First-principles data

Measurements on unstrained BaTiO3 (Pm-3m) find a volume of 13.61 Å³/atom (diffraction). PW91+U gives cubic BaTiO3 (Pm-3m) (+0.5% uniaxial strain along [110]) a volume of 13 Å³/atom.